DFT results

At the DFT-PBEsol level, cubic YSi3 [No. 221] shows a bulk modulus K of 93 GPa.
According to DFT-HSE06, Hf3Al5 [Pmmm] has a density of electronic states g(E) within roughly 0.2 eV on either side of the Fermi level of 0.318 states/eV per atom.
At the r2SCAN+D3(BJ) level, C3H6N10O3 [P1] (at 2 GPa) shows a cell volume per atom of 8.5 Å³ per atom. When C3H6N10O3 (P1) at ambient pressure is measured, the volume is 9.53 Å³/atom (296 K, diffraction).
At the MACE-MPA-0 (machine-learned potential) level, trigonal Sn5Ge10C [No. 156] shows a frequency of the lowest Γ-point optical mode (negative values denote imaginary frequencies) of 20.31 cm⁻¹.
According to DFT-PBEsol, tetragonal K2NaLaF6 [No. 127] (remark: doubtful) has a directionally averaged hole effective mass (harmonic mean) of 3.846 m0.
According to DFT-HSE06, trigonal KIrSe2 [No. 164] has a second-order elastic constant C33 of 89.26 GPa, a second-order elastic constant C44 of 28.20 GPa, a polycrystalline Poisson's ratio ν (Hill average) of 0.260, a polycrystalline longitudinal elastic wave velocity v_l of 4.034 km s⁻¹, a polycrystalline transverse sound velocity of 2.296 km s⁻¹ and a Θ_D (elastic) of 266.9 K.
According to revTPSS, monoclinic SeO2 [No. 15] has a directionally averaged hole effective mass (harmonic mean) of 1.608 m0.
At the DFT-HSE06 level, FeWO4Cl [Pmmn] (spins up-down-up-down) shows a net magnetization of 0.00 Bohr magnetons per atom.
According to DFT-HSE06, rhombohedral CaSn4Se5 [No. 166] (+1.2% shear, axes [0001] and [11-20]) has a theoretical bandgap of 0.22 eV.
At the DFT-r2SCAN level, trigonal Yb2O2S [No. 164] (at p = 3 GPa) shows a cell volume per atom of 15.0 Å³ per atom.
At the DFT (LDA) level, hexagonal Hf3Ti3CoSeS [No. 174] shows a density of electronic states g(E) within roughly 0.2 eV on either side of the Fermi level of 0.619 states/eV per atom.
At the DFT-r2SCAN level, cubic RbKCdTe [No. 216] (remark: without LO-TO splitting) shows a highest Γ-point phonon frequency of 99 cm⁻¹.